Zr3TiN4 [Pm-3m] | PET-OMat-S (machine-learned potential) | polycrystalline P-wave velocity: 7.827 km/s | transverse sound velocity vt of the polycrystalline aggregate: 4.389 km/s | elastic Debye temperature θD: 642.2 K
VC [Fm-3m], on the lattice of TaC | SevenNet-l3i5 (machine-learned potential) | polycrystalline P-wave velocity: 6.556 km/s | transverse sound velocity vt of the polycrystalline aggregate: 4.309 km/s | elastic Debye temperature θD: 627.0 K
SiSn [P63mc] | r2SCAN+D3(BJ)-ATM | polycrystalline P-wave velocity: 5.176 km/s | transverse sound velocity vt of the polycrystalline aggregate: 3.059 km/s | elastic Debye temperature θD: 336.7 K
rock-salt TaC [Fm-3m], at 3 GPa | PET-OMAD-S (machine-learned potential) | polycrystalline P-wave velocity: 6.002 km/s | transverse sound velocity vt of the polycrystalline aggregate: 3.285 km/s | elastic Debye temperature θD: 492.8 K [measured: TaC (Fm-3m) at ambient pressure: Debye temperature = 573 K (from elastic constants, per gram-atom basis, average or preferred value)]
zinc-blende TiC [F-43m] | GFN1-xTB (tight binding) | polycrystalline P-wave velocity: 7.584 km/s | transverse sound velocity vt of the polycrystalline aggregate: 3.159 km/s | elastic Debye temperature θD: 465.2 K [measured: TiC (Fm-3m): longitudinal speed of sound = 10.12 km/s (ceramic, ultrasonic pulse-echo), transverse speed of sound = 6.1 km/s (ceramic, 96% dense, pulse-echo ultrasonic), Debye temperature = 923 K]
TiSiO4 [F-43m], on the lattice of GeSiO4 | MACE-MPA-0 (machine-learned potential) | polycrystalline P-wave velocity: 9.082 km/s | transverse sound velocity vt of the polycrystalline aggregate: 2.557 km/s | elastic Debye temperature θD: 324.4 K
Fe [Fm-3m] | SevenNet-l3i5 (machine-learned potential) | polycrystalline P-wave velocity: 4.971 km/s | transverse sound velocity vt of the polycrystalline aggregate: 2.813 km/s | elastic Debye temperature θD: 423.3 K [measured: Fe (Im-3m): longitudinal speed of sound = 5950 m/s, or 5.95 km/s (293 K), Debye temperature = 467 K (bulk Fe, approximate value); Fe (bcc, Im-3m): transverse speed of sound = 3.1 km/s (298 K)]
MgAuF3 [Pm-3m] | PET-MAD-S 1.6 (machine-learned potential) | polycrystalline P-wave velocity: 4.479 km/s | transverse sound velocity vt of the polycrystalline aggregate: 2.254 km/s | elastic Debye temperature θD: 326.8 K
Pd3Sc [Pm-3m], on the lattice of LaPd3 | PET-OMat-S (machine-learned potential) | polycrystalline P-wave velocity: 3.476 km/s | transverse sound velocity vt of the polycrystalline aggregate: 1.875 km/s | elastic Debye temperature θD: 233.8 K
cubic perovskite PbRbI3 | PET-MAD-S 1.6 (machine-learned potential) | polycrystalline P-wave velocity: 2.395 km/s | transverse sound velocity vt of the polycrystalline aggregate: 1.217 km/s | elastic Debye temperature θD: 109.8 K
rock-salt InSe [Fm-3m] | PET-MAD-S 1.6 (machine-learned potential) | polycrystalline P-wave velocity: 3.570 km/s | transverse sound velocity vt of the polycrystalline aggregate: 1.857 km/s | elastic Debye temperature θD: 210.8 K [measured: InSe (hexagonal): Debye temperature = 190 K]
rock-salt GeSe [Fm-3m] | r2SCAN | polycrystalline P-wave velocity: 4.749 km/s | transverse sound velocity vt of the polycrystalline aggregate: 2.936 km/s | elastic Debye temperature θD: 343.1 K
B2 MgAu | PET-OMat-S (machine-learned potential) | polycrystalline P-wave velocity: 3.490 km/s | transverse sound velocity vt of the polycrystalline aggregate: 1.786 km/s | elastic Debye temperature θD: 227.2 K
LiWRu2 [Fm-3m] | MACE-MPA-0 (machine-learned potential) | polycrystalline P-wave velocity: 5.563 km/s | transverse sound velocity vt of the polycrystalline aggregate: 2.841 km/s | elastic Debye temperature θD: 395.1 K
L12 NiPt3 | EAM (force field) | polycrystalline P-wave velocity: 4.348 km/s | transverse sound velocity vt of the polycrystalline aggregate: 1.963 km/s | elastic Debye temperature θD: 274.2 K
Al3PAs2 [Imm2] | PBEsol | polycrystalline P-wave velocity: 6.347 km/s | transverse sound velocity vt of the polycrystalline aggregate: 3.554 km/s | elastic Debye temperature θD: 419.9 K
AlNaCs2F6 [Fm-3m], on the lattice of Cs2NaFeF6 | CHGNet 0.3.0 (machine-learned potential) | polycrystalline P-wave velocity: 3.100 km/s | transverse sound velocity vt of the polycrystalline aggregate: 1.402 km/s | elastic Debye temperature θD: 181.3 K
hexagonal diamond Si | r2SCAN | polycrystalline P-wave velocity: 8.995 km/s | transverse sound velocity vt of the polycrystalline aggregate: 5.410 km/s | elastic Debye temperature θD: 654.5 K [measured: Si (Fd-3m): longitudinal speed of sound = 9 km/s (anisotropic), transverse speed of sound = 5.84 km/s (approximate, anisotropic), Debye temperature = 645 K (compiled low-temperature limit)]
cubic BaZrO3 [Pm-3m] | MACE-MPA-0 (machine-learned potential) | polycrystalline P-wave velocity: 6.654 km/s | transverse sound velocity vt of the polycrystalline aggregate: 3.789 km/s | elastic Debye temperature θD: 503.7 K [measured: Debye temperature = 544 K (from elastic constants, ultrasonic pulse echo)]
ordered Sn0.5Ge0.5Si2N4 [Pm] | PBEsol | polycrystalline P-wave velocity: 8.543 km/s | transverse sound velocity vt of the polycrystalline aggregate: 4.405 km/s | elastic Debye temperature θD: 647.0 K
Pt2Mg [Fd-3m], on the lattice of NaPt2 | PET-OMAD-S (machine-learned potential) | polycrystalline P-wave velocity: 4.169 km/s | transverse sound velocity vt of the polycrystalline aggregate: 2.208 km/s | elastic Debye temperature θD: 283.4 K
ZnAg [P-6m2] | LDA | polycrystalline P-wave velocity: 4.244 km/s | transverse sound velocity vt of the polycrystalline aggregate: 1.987 km/s | elastic Debye temperature θD: 270.0 K [measured: ZnAg (Pm-3m): Debye temperature = 217.1 K (polycrystal, calorimetric, adiabatic calorimetry)]
SnCs2I6 [Fm-3m] | LDA (remark: doubtful) | polycrystalline P-wave velocity: 2.146 km/s | transverse sound velocity vt of the polycrystalline aggregate: 1.000 km/s | elastic Debye temperature θD: 97.42 K
NiVSi [F-43m] | SevenNet-l3i5 (machine-learned potential) | polycrystalline P-wave velocity: 7.726 km/s | transverse sound velocity vt of the polycrystalline aggregate: 3.010 km/s | elastic Debye temperature θD: 424.9 K
rock-salt ZnS [Fm-3m] | optB88-vdW | polycrystalline P-wave velocity: 5.595 km/s | transverse sound velocity vt of the polycrystalline aggregate: 3.123 km/s | elastic Debye temperature θD: 404.4 K [measured: ZnS (F-43m): transverse speed of sound = 2.776 km/s (295 K, Voigt-Reuss-Hill average of measured elastic constants); ZnS (phase not stated): Debye temperature = 315 K (calorimetric, low-temperature limit); ZnS (sphalerite, F-43m): longitudinal speed of sound = 5.38 km/s (isotropic polycrystalline average)]
Al5LiS8 [F-43m] | PET-OMat-S+D3(BJ) (machine-learned potential) | polycrystalline P-wave velocity: 7.262 km/s | transverse sound velocity vt of the polycrystalline aggregate: 4.024 km/s | elastic Debye temperature θD: 514.0 K
SnPdCe [F-43m] | MACE-MPA-0 (machine-learned potential) | polycrystalline P-wave velocity: 3.899 km/s | transverse sound velocity vt of the polycrystalline aggregate: 2.015 km/s | elastic Debye temperature θD: 227.1 K
face-centered cubic Pt | CHGNet 0.3.0 (machine-learned potential) | polycrystalline P-wave velocity: 3.640 km/s | transverse sound velocity vt of the polycrystalline aggregate: 1.153 km/s | elastic Debye temperature θD: 156.1 K [measured: longitudinal speed of sound = 3.96 km/s (polycrystal, 293 K), transverse speed of sound = 1730 m/s (293 K), Debye temperature = 234 K (bulk value, not surface)]
Co2AlGa [Fm-3m] | PET-OMat-S (machine-learned potential) | polycrystalline P-wave velocity: 6.054 km/s | transverse sound velocity vt of the polycrystalline aggregate: 3.217 km/s | elastic Debye temperature θD: 470.7 K
kappa-Co3AlC [Pm-3m], on the lattice of MgCo3C | MACE-MPA-0 (machine-learned potential) | polycrystalline P-wave velocity: 6.676 km/s | transverse sound velocity vt of the polycrystalline aggregate: 3.572 km/s | elastic Debye temperature θD: 538.6 K
rock-salt ScN, on the lattice of HfN | MACE-MPA-0 (machine-learned potential) | polycrystalline P-wave velocity: 9.675 km/s | transverse sound velocity vt of the polycrystalline aggregate: 6.152 km/s | elastic Debye temperature θD: 888.4 K [measured: unstrained ScN (Fm-3m): Debye temperature = 721 K]
L12 Tl3La | PET-OMat-S (machine-learned potential) | polycrystalline P-wave velocity: 2.540 km/s | transverse sound velocity vt of the polycrystalline aggregate: 1.329 km/s | elastic Debye temperature θD: 143.2 K